B2 ScRu (Pm-3m) by DFT (LDA) → volume 15 A^3/atom; vs experiment: volume 16.43 Å³/atom (diffraction)
MgRuPtAl (F4̄3m, no. 216) by OFR2 → E_form -0.7 eV per atom
CsZnInF₆ (P312, no. 149) by DFT-PBEsol → E_form -2.5 eV per atom
PF3 (Ama2), at 2 GPa by DD-RSH-CAM → calculated E_g 10.6 eV
Sc₄TiVNi₆ (C2/m, no. 12), using the Sc₄TiVPd₆ cell parameters by DFT-r2SCAN → min. optical phonon freq. at Γ (imag. as negative) -83.06 cm-1
Zr₃Sc₃Ru₂Rh₄ (I4/mmm, no. 139) by DFT-r2SCAN → B_0 167 GPa
HfCdZn₄ (P4/mmm, no. 123) by DFT-r2SCAN → volumetric mass density 9.316 g/cc, mean distance to the closest neighbouring atom 2.697 Å, cell length a 3.085 Å, lattice parameter c 10.35 Å, average Cd-site bond length (14 nearest neighbors) 3.003 Å
alpha-quartz silica (P3₂21, no. 154) by DFT-PBEsol → VRH shear modulus G 39.55 GPa, modulus of elasticity (Hill average) 81.83 GPa, energy relative to the P41212 phase 1.50 meV atom⁻¹, Poisson's ratio ν_H in the Hill approximation 0.034, v_L (polycrystal) 5.641 km s⁻¹; vs experiment: shear modulus 45 GPa (quartz, isotropic polycrystalline average), Young's modulus 76 GPa (quartz, single crystal, whisker, tensile along whisker axis), Poisson's ratio 0.08 (quartz), longitudinal speed of sound 5970 m/s, or 5.97 km/s (quartz, mean over crystal orientations)
PtAlO2 (R-3m) by DFT-HSE06 (remark: without LO-TO splitting) → highest Γ-point phonon frequency 813 cm-1
MoWPt10 (C2/m) by DFT-HSE06 → volume 15 A^3/atom
Ba₂YO₃F (P4/nmm, no. 129) by DFT-PBEsol → volume 18 A^3/atom
Si₄C₃Ge (P4̄3m, no. 215), (001)-plane biaxial strain: +1.5% by PBEsol+D3(BJ) (remark: doubtful: the k-mesh, or the interpolation on it, may be too coarse) → density of states N(E) averaged over approximately E_F ± 0.2 eV 0.142 states/eV per atom
Ta₄NiCo (I422, no. 97), under uniaxial strain of +0.5% in the [001] direction by DFT-r2SCAN → min. optical phonon freq. at Γ (imag. as negative) 65.87 cm-1
Mo₃WO₁₂ (Cm, no. 8), (001)-plane biaxial strain: +1.2% by PET-MAD-S 1.6 (machine-learned potential) → volume 14 A^3/atom
B2 ruthenium monosilicide by PET-OMAD-S (machine-learned potential) → volume 12 A^3/atom
K₂PdS₂ (Cmc2₁, no. 36) by DFT-HSE06 → volume 25 A^3/atom
SrNiAu₂ (R3m, no. 160) by N12 (remark: without LO-TO splitting) → highest Γ-point phonon frequency 187 cm-1
Cs₂TaOCl₅ (I4mm, no. 107) by DFT (LDA) (remark: doubtful: it includes the strain energy of another functional's geometry) → E_form -2.1 eV per atom
V₃Mo₃Sb₂ (R32, no. 155) by r2SCAN+SOC → E_form -0.2 eV per atom
K₂ScSbTe₃S (Pm, no. 6), under uniaxial strain of +1.2% in the [001] direction by HSEsol → calculated E_g 1.9 eV
HfSeTe (P3m1, no. 156), under 1.5 GPa pressure by r2SCAN+D3(BJ) → change in cell volume -4.655 %
Zn₃Au₄Sn (Im3̄m, no. 229) by DFT-PBEsol → volume 17 A^3/atom
PdPtNi₂ (P4/mmm, no. 123) by DFT-PBEsol → v_L (polycrystal) 5.076 km s⁻¹, aggregate shear-wave velocity V_S 2.591 km s⁻¹, Debye characteristic temperature from elastic data 370.3 K
Li₆S₂Se (I4/mmm, no. 139) by PET-OMat-S (machine-learned potential) → volume 16 A^3/atom
WFe2Ni (P4/mmm), at 5 GPa by EAM (force field) (remark: doubtful: it relaxed to a cell whose proportions differ from the given one's by over 8%; without LO-TO splitting) → highest Γ-point phonon frequency 326 cm-1
dititanium nitride (Pmmn, no. 59) by PET-OMat-S (machine-learned potential) → E_form -1.3 eV per atom; vs experiment: Ti2N (P42/mnm): formation enthalpy -397.4 kJ/mol (handbook value quoted as experimental)
Hf₂Ta₃VC₄ (C2, no. 5) by DFT-r2SCAN → density of states N(E) averaged over approximately E_F ± 0.4 eV 0.323 states/eV per atom, maximum phonon frequency at Γ (simulation cell) 769.8 cm-1, enthalpy of mixing ΔH_mix from the Immm end members HfV₂C₂ and HfTa₂C₂ 18.83 meV atom⁻¹
magnesium metasilicate ilmenite by DFT-PBEsol → min. optical phonon freq. at Γ (imag. as negative) 282.5 cm-1, directionally averaged lattice thermal conductivity κ_L at 300 K 23.76 W/(m K), κ_L (⊥ c, 300 K) 26.21 W/(m K), lattice contribution to the c-axis thermal conductivity at 300 K 18.86 W/(m K), isotopically pure lattice thermal conductivity κ_pure at 300 K, averaged over x, y and z 24.21 W/(m K); vs experiment: MgSiO3 (enstatite, Pbca): thermal conductivity 4.34 W/(m K) (293 K), thermal conductivity 4.47 W/(m K) (293 K)
Cd₃HgZn₂Te₅Se (Cm, no. 8) by DFT-r2SCAN → E_form -0.5 eV per atom
Ga5PAs2Sb2 (R3m) by DFT-HSE06 → calculated smallest direct gap 0.202 eV
LaIn₂NC₂ (P3̄m1, no. 164) by DFT-HSE06 → volume 15 A^3/atom
TiNi₅ (Cmmm, no. 65) by DFT-PBEsol → density of states N(E) averaged over approximately E_F ± 0.2 eV 1.050 states/eV per atom, VRH shear modulus G 94.67 GPa, modulus of elasticity (Hill average) 248.4 GPa, Poisson's ratio ν_H in the Hill approximation 0.312, v_L (polycrystal) 6.341 km s⁻¹, aggregate shear-wave velocity V_S 3.315 km s⁻¹